Computed values

Compound  Symmetry  System  Method  net spin moment [Bohr magnetons per atom]  expt.
manganese cobalt gold antimonide (Mn2CoAuSb2)  #160  -  SCAN  1.36  -
titanium vanadium oxide (TiVO4)  #119  -  LDA  0.14  -
VAlO3  R-3  -  PBE+U  0.40  -
cesium cadmium cobalt fluoride (Cs3Cd2CoF9)  #38  -  r²SCAN  0.20  -
V2WMoTe8  P3m1  +0.5% biaxial strain in the (0001) plane  rev-vdW-DF2  0.14  -
murashkoite (iron(III) phosphide)  -  -  GGA-PBEsol  0.00  -
Ba2SrNi2O5  Immm  -  r²SCAN  0.00  -
Cd2FeClBr5  P3m1  on the lattice of Mg2FeClBr5  r²SCAN  0.44  -
CoRu  Cmmm  at 6 GPa  GGA-PBEsol  1.04  -
AlBi2FeO6  R3  -  r²SCAN  0.50  -
Fe4Co  I4/mmm  -  GGA-PBE  2.24  -
CuRh2O4  Fd-3m  -1.5% uniaxial strain along [110]  GGA-PBEsol  0.11  -
1T-chromium ditelluride  -  -  LDA  0.78  saturation moment per atom 0.5667 μB
silver pyrovanadate (Ag4V2O7)  #164  -  PBE+U  0.00  -
Li2OsFeN6  R-3  -  optB86b-vdW  0.00  -
WV2MoO10  -  sheet, +0.5% biaxial strain in its plane  rev-vdW-DF2  0.14  -
Fe2Pt3Ni3 intermetallic  #25  under biaxial strain of +2.4% in the (001) plane  SCAN  1.29  -
NiCu intermetallic  #43  -  RPBE  0.17  -
Li4Mn3O6F  #12  -  r²SCAN  0.00  -
tantalum iron sulfide (Ta4FeS8)  #216  -  WC  0.32  -
cadmium cobalt selenide (CdCoSe2)  #8  -  LDA  0.00  -
chromium silicon tritelluride (CrSiTe3)  -  atomically thin sheet, biaxial strain ε_∥ = +3%  RPBE  0.60  -
H2MnO2  #12  uniaxial [100] strain of +1%  LAK  0.00  -
yttrium erbium vanadium oxide (YErV2O8)  #82  -  GGA-PBEsol  0.25  -